First-principles data

crystal; space group; system; method; remark; result; lab value
BeZnS2; P-4m2; -; DFT-PBE; -; "elastic constant C13 49.78 GPa; elastic constant C33 126.8 GPa; elastic constant C44 58.43 GPa; Poisson's ratio (Hill average) 0.218; longitudinal speed of sound in a polycrystal 6.151 km/s; transverse speed of sound in a polycrystal 3.695 km/s"; -
HgBaO₂; R3̄m; biaxially strained by -1.5% in the (0001) plane; SCAN; -; volume 23.5 Å³/atom; unstrained HgBaO2 (P6322): volume = 20.59 Å³/atom (diffraction)
ZnO; F-43m; +1.5% biaxial strain in the (001) plane; RPBE; -; volume 12.9 Å³/atom; unstrained ZnO (P63mc): volume = 11.80 Å³/atom (diffraction)
Nb₂CN; P6̄m2; cell parameters taken from Zr₂CN; DFT-PBEsol; -; "mean distance to the nearest neighbour 2.270 Å; mean distance from the Nb site to its 6 nearest neighbours 2.309 Å"; -
2H-GaAgO₂; P6₃/mmc; -; DFT-PBEsol; -; "shear modulus (Hill average) 49.31 GPa; Young's modulus (Hill average) 133.8 GPa; elastic constant C11 243.8 GPa; elastic constant C12 90.28 GPa; elastic constant C13 83.97 GPa"; -
monoclinic ZrO₂; -; -; DFT-PBEsol; without LO-TO splitting; highest zone-center phonon 738 cm-1; highest zone-centre phonon = 757 cm⁻¹ (monoclinic, highest Raman-active mode, Raman spectroscopy)
zinc-blende AlP; F4̄3m; [111] axis strained uniaxially by +2%; PET-OMAD-S (machine-learned potential); -; volume 20.7 Å³/atom; -
wurtzite BP; -; under 1.5 GPa; r2SCAN+rVV10; -; calculated band gap 1.10 eV; BP (F-43m) at ambient pressure: band gap = 2.0 eV (300 K)
rock-salt RbBr; -; -; DFT-PBE; -; "shear modulus (Hill average) 6.32 GPa; Young's modulus (Hill average) 16.10 GPa; elastic constant C11 27.02 GPa; elastic constant C12 4.28 GPa; elastic constant C44 4.17 GPa; highest zone-centre vibration of the computed cell 81.42 cm⁻¹"; shear modulus = 6.5 GPa (298 K, Hill average of single-crystal elastic constants, ultrasonic), Young's modulus = 17 GPa (polycrystal, 298 K), C11 = 31.07 GPa (300 K), C12 = 4.8 GPa (NaCl type, single crystal, 298 K), C44 = 3.8 GPa (cubic, single crystal, 300 K)
AlAs; -; (111) in-plane biaxial strain of +1.6%, no out-of-plane cell relaxation; DFT-PBEsol; -; "hole mass (harmonic mean over directions) 0.216 m_e; energy relative to the unstrained cell 6.227 meV/atom; mean in-plane stress, positive in tension 2.667 GPa"; -
Zr₃TiN₄; P4/mmm; cell parameters taken from HfZr₃N₄; DFT-PBEsol; -; "resistivity from phonons at 300 K (in the basal plane) 38.07 μΩ cm; resistivity from phonons at 300 K (along c) 28.63 μΩ cm; electron-phonon coupling constant λ 1.610; electrons' mean free path at 300 K 2.642 nm"; -
Rb2Sb2Al2O7; P-3m1; on the lattice of K2Sb2Al2O7; rev-vdW-DF2; -; electron effective mass 0.69 m_e; -